Calculated properties

We ran PBEsol on Tl₃AsS₃ (R3m, no. 160) and found that its cell parameter a is 9.448 angstrom, its unit-cell edge length c is 6.973 angstrom, its mass density is 7.248 g/cc, its average nearest-neighbor distance is 2.586 angstrom, its minimum distance from Tl to its nearest neighbors is 3.006 angstrom and its maximum first-shell Tl–neighbour separation r_max is 3.014 angstrom. When it is measured, a = 9.57, c = 6.991 Å (diffraction) and the density is 7.04 g/cm³ (ellisite, X-ray density, X-ray diffraction).
We ran PBE on Al₂AgTi (P4/mmm, no. 123) (at 4.5 GPa) and found that its cell parameter a is 4.070 angstrom, its unit-cell edge length c is 3.779 angstrom, its mass density is 5.562 g/cc, its average nearest-neighbor distance is 2.777 angstrom, its minimum distance from Ti to its nearest neighbors is 2.777 angstrom and its maximum first-shell Ti–neighbour separation r_max is 2.878 angstrom.
We ran PBE on WNbLiO₆ (R3, no. 146) and found that its cell parameter a is 5.252 angstrom, its unit-cell edge length c is 13.73 angstrom, its mass density is 5.765 g/cc and its average nearest-neighbor distance is 1.885 angstrom.
When galaxite (Al₂MnO₄) is calculated with r²SCAN, the cell parameter a is 8.189 angstrom, the mass density is 4.182 g/cc, the average nearest-neighbor distance is 1.935 angstrom, the minimum distance from Al to its nearest neighbors is 1.923 angstrom and the maximum first-shell Al–neighbour separation r_max is 1.923 angstrom. As measured, it has a = 8.271 Å (spinel) and a density of 4.04 g/cm³ (spinel, X-ray density).
We ran PBEsol on monoclinic WO₃ (P2₁/c, no. 14) ((100) in-plane biaxial strain of +2.4%) (remark: doubtful) and found that its cell parameter a is 7.509 angstrom, its lattice parameter b is 7.678 angstrom and its strain along the (100) plane normal is -1.438 %. In experiments on WO3 (monoclinic, P21/c), a = 7.297, b = 7.528, c = 7.68 Å (powder, P21/n setting, XRD Rietveld refinement, on the paper's own axes).
We ran PBEsol on Ti₂ZrPb₃O₉ (Pmm2, no. 25) ((001) in-plane biaxial strain of -0.5%) and found that its cell parameter a is 3.938 angstrom, its lattice parameter b is 11.71 angstrom, its unit-cell edge length c is 4.335 angstrom, its mass density is 7.912 g/cc, its average nearest-neighbor distance is 2.014 angstrom and its minimum distance from Ti to its nearest neighbors is 1.754 angstrom.
When Zr₂HfGeO₈ (Amm2, no. 38) (at 1.5 GPa) is calculated with r²SCAN, the cell parameter a is 3.575 angstrom, the lattice parameter b is 6.871 angstrom, the unit-cell edge length c is 10.63 angstrom, the mass density is 7.145 g/cc, the average nearest-neighbor distance is 1.956 angstrom and the minimum distance from Zr to its nearest neighbors is 1.922 angstrom.
When TiHfSe₄ (C2/m, no. 12) is calculated with PBE+D3(BJ), the cell parameter a is 13.46 angstrom, the lattice parameter b is 3.604 angstrom, the unit-cell edge length c is 6.244 angstrom, the mass density is 6.702 g/cc, the average nearest-neighbor distance is 2.583 angstrom and the β (conventional cell) is 117.5 deg.
When CdLi₃ (Fm3̄m, no. 225) (uniaxially strained by +1.5% along [111]) is calculated with PBEsol, the cell parameter a is 6.583 angstrom, the mass density is 3.102 g/cc, the average nearest-neighbor distance is 2.838 angstrom, the minimum distance from Li to its nearest neighbors is 2.838 angstrom, the maximum first-shell Li–neighbour separation r_max is 2.890 angstrom and the average transverse strain is -0.343 %.
We ran PBEsol on B2 AuZn (Pm-3m) and found that its cell parameter a is 3.129 angstrom, its mass density is 14.21 g/cc, its average nearest-neighbor distance is 2.710 angstrom, its minimum distance from Zn to its nearest neighbors is 2.710 angstrom and its maximum first-shell Zn–neighbour separation r_max is 2.710 angstrom. Experimentally, AuZn (Pm-3m) has a = 3.152 Å (CsCl type (B2)).
We ran PBEsol on ScBiO₃ (P4mm, no. 99) (at 12 GPa) and found that its cell parameter a is 3.803 angstrom, its unit-cell edge length c is 4.387 angstrom, its mass density is 7.904 g/cc, its average nearest-neighbor distance is 2.029 angstrom, its minimum distance from Sc to its nearest neighbors is 1.922 angstrom and its maximum first-shell Sc–neighbour separation r_max is 1.994 angstrom.
We ran PBEsol on Au3Cu (Pm-3m) and found that its cell parameter a is 3.996 angstrom, its mass density is 17.03 g/cc and its average nearest-neighbor distance is 2.826 angstrom. In experiments on it, a = 3.965 Å (diffraction).
We ran PBEsol on Cu3Au3Sn2 (P-6m2) and found that its cell parameter a is 6.019 angstrom, its unit-cell edge length c is 4.242 angstrom, its mass density is 12.71 g/cc, its average nearest-neighbor distance is 2.730 angstrom, its minimum distance from Au to its nearest neighbors is 2.717 angstrom and its maximum first-shell Au–neighbour separation r_max is 3.171 angstrom.
When Ag₆AuPd (P4/mmm, no. 123) ((001) in-plane biaxial strain of -0.8%) is calculated with r²SCAN, the cell parameter a is 4.049 angstrom, the unit-cell edge length c is 8.252 angstrom, the mass density is 11.67 g/cc, the average nearest-neighbor distance is 2.863 angstrom, the minimum distance from Pd to its nearest neighbors is 2.863 angstrom and the maximum first-shell Pd–neighbour separation r_max is 2.868 angstrom.
We ran PBE+U on Ir₄Co₃BaO₁₂ (Im3̄, no. 204) and found that its cell parameter a is 7.644 angstrom.
When CoNiAl2 (Cmmm) (+0.5% biaxial strain in the (001) plane) is calculated with PBEsol, the cell parameter a is 5.731 angstrom, the lattice parameter b is 11.54 angstrom, the unit-cell edge length c is 2.797 angstrom, the mass density is 6.164 g/cc, the average nearest-neighbor distance is 2.461 angstrom and the minimum distance from Al to its nearest neighbors is 2.456 angstrom.
We ran PBE on AlCu (P6̄m2, no. 187) (uniaxially strained by -1.5% along [0001]) and found that its cell parameter a is 2.807 angstrom, its unit-cell edge length c is 4.007 angstrom, its mass density is 5.498 g/cc, its average nearest-neighbor distance is 2.577 angstrom, its minimum distance from Al to its nearest neighbors is 2.577 angstrom and its maximum first-shell Al–neighbour separation r_max is 2.807 angstrom. Experiment gives unstrained AlCu (body-centered orthorhombic) a density of 5.13 g/cm³.
When AlInPSb (P3m1, no. 156) is calculated with PBEsol, the cell parameter a is 4.247 angstrom, the unit-cell edge length c is 6.967 angstrom, the mass density is 4.494 g/cc and the average nearest-neighbor distance is 2.492 angstrom.
When Ge₂SiC (Pmm2, no. 25) (uniaxially strained by +1% along [010]) is calculated with PBE, the cell parameter a is 3.208 angstrom, the lattice parameter b is 3.848 angstrom, the unit-cell edge length c is 5.323 angstrom, the mass density is 4.684 g/cc, the average nearest-neighbor distance is 2.086 angstrom and the minimum distance from Ge to its nearest neighbors is 2.139 angstrom.
When NbHf₂Sc (Pmm2, no. 25) ((001) in-plane biaxial strain of -3%) is calculated with PBEsol, the cell parameter a is 2.987 angstrom, the lattice parameter b is 4.780 angstrom, the unit-cell edge length c is 5.642 angstrom, the mass density is 10.20 g/cc, the average nearest-neighbor distance is 2.923 angstrom and the minimum distance from Nb to its nearest neighbors is 2.889 angstrom.
When PtCo₂Fe₃ (P4/mmm, no. 123) is calculated with PBE, the cell parameter a is 2.764 angstrom, the unit-cell edge length c is 9.678 angstrom, the mass density is 10.79 g/cc and the average nearest-neighbor distance is 2.494 angstrom.
We ran PBEsol on rock-salt SnTe and found that its cell parameter a is 6.290 angstrom, its mass density is 6.575 g/cc, its average nearest-neighbor distance is 3.145 angstrom, its minimum distance from Sn to its nearest neighbors is 3.145 angstrom and its maximum first-shell Sn–neighbour separation r_max is 3.145 angstrom. Experimentally, SnTe (Fm-3m) has a = 6.31 Å (rocksalt) and a density of 6.48 g/cm³.
We ran PBE on AlGaBN₃ (P3m1, no. 156) (at 6 GPa) and found that its cell parameter a is 2.963 angstrom, its unit-cell edge length c is 14.57 angstrom, its mass density is 4.484 g/cc, its average nearest-neighbor distance is 1.729 angstrom, its minimum distance from N to its nearest neighbors is 1.508 angstrom and its maximum first-shell N–neighbour separation r_max is 1.944 angstrom.
We ran r²SCAN on MoW₇ (P4̄m2, no. 115) and found that its cell parameter a is 5.065 angstrom, its unit-cell edge length c is 5.042 angstrom, its mass density is 17.75 g/cc and its average nearest-neighbor distance is 2.601 angstrom.
We ran PBE+D3(BJ) on GeMoN₂F₄ (Amm2, no. 38) and found that its cell parameter a is 5.841 angstrom, its lattice parameter b is 8.179 angstrom, its unit-cell edge length c is 5.020 angstrom, its mass density is 3.775 g/cc and its average nearest-neighbor distance is 1.771 angstrom.
When NbAlSr₂O₆ (P4/mmm, no. 123) is calculated with r²SCAN, the cell parameter a is 3.931 angstrom, the unit-cell edge length c is 7.791 angstrom, the mass density is 5.395 g/cc, the average nearest-neighbor distance is 2.083 angstrom, the minimum distance from O to its nearest neighbors is 1.941 angstrom and the maximum first-shell O–neighbour separation r_max is 1.965 angstrom.
When Li3Cr2FeO6 (C2/m) is calculated with PBE+U, the cell parameter a is 12.92 angstrom, the lattice parameter b is 2.970 angstrom, the unit-cell edge length c is 5.948 angstrom and the β (conventional cell) is 103.8 deg.
When I₂O₅ (P2₁/c, no. 14) is calculated with r²SCAN, the cell parameter a is 11.04 angstrom, the lattice parameter b is 5.069 angstrom, the unit-cell edge length c is 8.235 angstrom, the mass density is 5.039 g/cc, the average nearest-neighbor distance is 1.816 angstrom and the β (conventional cell) is 107.3 deg. Experimentally, it has a = 11.036, b = 5.063, c = 8.135 Å (diffraction, on the paper's own axes) and a density of 4.98 g/cm³ (298 K).
When Y2Mn12P7 (P-6) is calculated with PBE, the cell parameter a is 9.282 angstrom and the unit-cell edge length c is 3.599 angstrom.
We ran PBEsol on KLiNb2O6 (R32) (at 6 GPa) and found that its cell parameter a is 5.387 angstrom, its unit-cell edge length c is 13.62 angstrom, its mass density is 4.770 g/cc, its average nearest-neighbor distance is 2.036 angstrom, its minimum distance from K to its nearest neighbors is 2.500 angstrom and its maximum first-shell K–neighbour separation r_max is 2.888 angstrom.
When TaBiCs₄F₁₂ (P3̄m1, no. 164) is calculated with PBE, the cell parameter a is 6.718 angstrom, the mass density is 4.482 g/cc, the average nearest-neighbor distance is 2.304 angstrom, the minimum distance from Cs to its nearest neighbors is 2.874 angstrom and the maximum first-shell Cs–neighbour separation r_max is 3.360 angstrom.
When MoWGe₂Si₂ (Cm, no. 8) is calculated with PBE, the cell parameter a is 8.715 angstrom, the lattice parameter b is 3.283 angstrom, the unit-cell edge length c is 12.74 angstrom, the mass density is 9.174 g/cc, the average nearest-neighbor distance is 2.633 angstrom and the β (conventional cell) is 107.2 deg.